Crystal, Symmetry, Case, Theory, Remark, Result, experiment
ordered In0.75Ga0.25S, -, two-dimensional crystal, GGA-PBE, doubtful, E_vac − E_VBM 6.38 eV, -
Zn2PCl, -, two-dimensional crystal, PBEsol+D3(BJ), -, average in-plane Young's modulus of the sheet 56.46 N/m, -
InB3N2As2, R3m, at 4 gigapascals, DFT-LDA, -, average volume per atom 11.7 Å^3/atom, -
Cd4PTe2Br, Pmm2, -, PW91, -, average volume per atom 33.7 Å^3/atom, -
NaMgGaO3, C2/c, -, GGA-PBEsol, without LO-TO splitting, highest Γ-point phonon frequency 737 cm-1, -
SmPd2Ga2, I4/mmm, -, LDA (VWN), -, magnetic moment per atom 1.20 μB/atom, -
PbSb2S2Te2, R3m, -, HSE, -, calculated Eg 0.16 eV, -
Ba2ZrTiO6, Amm2, -, rev-vdW-DF2, -, calculated Eg 2.82 eV, "Ba2ZrTiO6 (alloy, Pm-3m): band gap = 3.3 eV (diffuse reflectance)"